Simulation summary

Crystal; Space group; System; Theory; Remark; Result; observed
GeSSe; -; two-dimensional (2D) nanosheet, biaxial strain ε∥ = +2%; DFT-PBEsol; -; "mean distance to the closest neighbouring atom 2.486 Å; geometric thickness (center to center of the outermost atoms) 2.860 Å; shortest bond length from Ge to its first coordination sphere 2.458 Å; longest center-to-vertex distance in the Ge coordination polyhedron 2.540 Å"; -
GaIn4PSb4; #8; +2% biaxial strain parallel to (010); DFT-r2SCAN; -; volume per atom 32.7 Å³ per atom; -
cubic perovskite SnPbO3; -; uniaxially strained by -2% along [001]; vdW-DF-C09; doubtful; hole conductivity effective mass (directional harmonic mean) 1.458 m_0; -
Nb2TaC3; #38; -; PET-OMat-S (machine-learned potential); -; bulk modulus 267 GPa; -
AlN; #216; -; DFT-PBEsol; without LO-TO splitting; highest Γ-point phonon frequency 652 1/cm; AlN (F-43m): highest zone-centre phonon = 646 cm⁻¹ (film, infrared spectroscopic ellipsometry)
B6N5P; #189; -; DFT (LDA); -; ΔHf -1.05 eV atom⁻¹; -
CuPt-ordered Ga2PAs; R3m; -; DFT-r2SCAN; doubtful: it includes the strain energy of another functional's geometry; E_rel (reference: P3m1 ordering, 33% unlike pairs) 0.143 meV atom⁻¹; -
MoW3O12; #99; -1% biaxial strain parallel to (001); DFT-PBEsol; -; calculated minimum direct band gap 0.153 eV; -